Simulation summary

According to r²SCAN, RuNdBa₂O₆ [C2/m, #12] (remark: 4f moments left out) has a maximum local magnetic moment of 1.60 μB, a saturation magnetic polarisation J_s of 0.00 T and a min(E_non-FM) − E_FM of -40 meV per magnetic atom. In experiments on RuNdBa2O6 (P21/c), the ordered moment is 2.3 μB (powder, for Nd, 7 K, neutron diffraction).